Calculated properties

[VASP (PBEsol)] AgZn (B2) at zinc richness 0.49: percentage of {100} facets = 13.8 %, exposure percentage of the dominant crystal planes = 79.8 %, work function variability = 131 meV, average surface stress = 2.17 N/m
[GGA-PBE] tetragonal Ni2Be (space group I4/mmm), (1 1 0) surface, without spin polarization: electron work function = 4.99 eV
[r²SCAN] PrNi2As2 (space group P4/nmm) (remark: 4f moments left out): total magnetic moment per atom = 0.00 Bohr magnetons per atom
[PBEsol with the dimer method] knock-on displacement of Zn in GaN at a strain of +0.8%: activation energy for return = 0.590 eV
[VASP (PBEsol)] BP doped to 10^16.5 cm⁻³ with beryllium, grown at 1100 °C in 10^−2 bar of hydrogen with the anion chemical potential a fraction 1 of the way from the anion-poor to the anion-rich limit, and subsequently annealed at 1100 °C: log10 of the free hole concentration p in cm⁻³ = 16.45, acceptor binding energy = 0.0710 eV, base-10 logarithm of the compensating charge per cubic centimeter = 15.29, dopant supersaturation = -0.652 eV
[r²SCAN] tetragonal Ti2MoSn (space group P4/mmm): formation energy = -0.34 eV/atom
[VASP (PBEsol with hybrid band edges)] SnO with 10^17.2 sodium dopant atoms per cubic centimetre, synthesized at 450 °C with the anion share set to 1 (remark: in holes, at the solubility limit): log₁₀ of the upper limit on doping in cm⁻³ = 18.39
[PET-MAD (on structures that it relaxed, not DFT)] hexagonal NaTc3Rh3P4 (space group P-6m2), (10-10) surface: MLIP activation barrier Ea for N2 dissociation from the gas phase at MLIP-optimized geometries = 1.83 eV, MLIP activation barrier Ea for dissociation of adsorbed N2 at MLIP-optimized geometries = 2.68 eV
[r²SCAN] orthorhombic Y2NiIn (space group Amm2): volume = 24.0 A^3/atom
[r²SCAN] tetragonal CaPtSi3 (space group I4mm), (1 0 0) surface: electron work function = 4.13 eV
[r²SCAN] orthorhombic CuTaS3 (space group Pnma): volume = 19.9 A^3/atom [experiment: volume 19.80 Å³/atom (diffraction)]
[r²SCAN] monoclinic Hf3Cu4Sn4 (space group C2/m): total magnetic moment per atom = 0.00 Bohr magnetons per atom
[r2SCAN+rVV10] Mg(NH2)2 (space group I-42d), (101) surface (remark: may be polar): surface formation energy = 0.75 J m-2
[HSE] orthorhombic calcium hydride: calculated direct band gap = 4.87 eV
[HSE] half-Heusler NaZnAs: calculated direct band gap = 0.77 eV
[optB86b-vdW] TiTeSe4 (space group C2/m): formation energy = -0.56 eV/atom